We ran PBE on WRuO4 (P-6m2) and found that its net magnetization is 0.13 μB per atom. We ran PBE on TiW (No. 221) (remark: without LO-TO splitting) and found that its maximum zone-center phonon frequency (no LO-TO splitting) is 238 cm-1. When aluminum nitride (+1.6% uniaxial strain along [0001], other dimensions held) is calculated with LDA, the hole eff. mass (directional harmonic avg.) is 0.746 mₑ, the strain energy is 2.796 meV/atom and the σ_uniaxial (tensile > 0) is 5.928 GPa. We ran PBEsol on titanite-type MnSi₂O₅ (spins ferromagnetic) and found that its formation energy from the elements is -2.41 eV atom⁻¹. When an atomically thin sheet of lead selenide (+1.2% biaxial strain in its plane) is calculated with r2SCAN, the conduction band minimum below the vacuum level is 3.02 eV. When SnGe₆Pb (No. 156) (+2.25% biaxial strain in the (0001) plane) is calculated with LDA, the volume per atom is 26.3 Å³ per atom. We ran PBE0@PBE on CsPbSnI₅ (No. 69) and found that its calculated band-gap energy is 3.11 eV. We ran WC on a sheet of ZrSnS4 (+0.5% biaxial strain in its plane) (remark: doubtful: the gap is so narrow that the bands may be inverted) and found that its hole eff. mass (directional harmonic avg.) is 0.326 mₑ. We ran rigid-ion Morse (force field) on BaSrZrTiO₆ (No. 25) (+4.5% biaxial strain in the (001) plane) (remark: doubtful) and found that its volume per atom is 14.5 Å³ per atom. When Al₃P₂As (No. 25) is calculated with PET-MAD-S 1.6 (machine-learned potential), the min. optical phonon freq. at Γ (imag. as negative) is 76.76 cm-1. We ran PBE on w-boron nitride and found that its volume per atom is 6.0 Å³ per atom. When BN (F-43m) is measured, the volume is 5.91 Å³/atom (diffraction). We ran PBEsol on FeRhPdAl (No. 47) (remark: not the ground state) and found that its volume per atom is 13.4 Å³ per atom.